Calculated properties

HSE06@PBE run on MoSeTe (#6), +1.6% biaxial strain in the (001) plane, other dimensions held finished: calculated smallest direct gap = 1.238 eV
PBEsol run on Ga3ScO6 (#8), -1.2% biaxial strain in the (001) plane finished: calculated smallest direct gap = 2.867 eV
HSE06 run on SiGeO4 (P-421m) finished: calculated smallest direct gap = 4.629 eV
HSE06@PBE run on AsNbO4 (#31) finished: calculated smallest direct gap = 4.110 eV
GW (G0W0 from PBEsol) run on MgTiO3 (#148), on the lattice of MgSnO3 finished: calculated smallest direct gap = 5.489 eV [observed: unstrained MgTiO3 (R-3): band gap = 3.7 eV (298 K)]
AM05 run on rutile-type ZnF2 finished: calculated smallest direct gap = 3.457 eV [observed: band gap = 7.0 eV]
r2SCAN run on AgTaO3 (#221) finished: calculated smallest direct gap = 2.585 eV
BLYP run on SnTi3S8 (#81) (remark: doubtful: it relaxed to a cell whose proportions differ from the given one's by over 8%) finished: calculated smallest direct gap = 1.409 eV
HSE06@PBE run on β-tridymite SiO2 (#194), at 2 GPa finished: calculated smallest direct gap = 7.235 eV [observed: SiO2 (P42/mnm) at ambient pressure: optical gap = 8.75 eV (single crystal, 290 K, optical absorption threshold)]
HSE06@PBE run on La2Lu2N3F3 (#6) finished: calculated smallest direct gap = 3.258 eV
GW (G0W0 from PBE) run on S (P3121) finished: calculated smallest direct gap = 4.373 eV
PBE run on Ba2ZnS3 (#62) finished: calculated smallest direct gap = 2.023 eV [observed: band gap = 3.18 eV (powder, optical absorption spectrum)]
GLLB-SC run on GaN finished: calculated smallest direct gap = 2.899 eV [observed: band gap = 3.44 eV (wurtzite, 300 K)]
HSE06@PBE run on ZnSiO3 (C2/m) finished: calculated smallest direct gap = 4.535 eV
HSE06 run on BaCa2PAs (#99) finished: calculated smallest direct gap = 2.551 eV
HSE06@PBE run on Na2Sb2TeSe3 (#6), -1% biaxial strain in the (001) plane finished: calculated smallest direct gap = 1.547 eV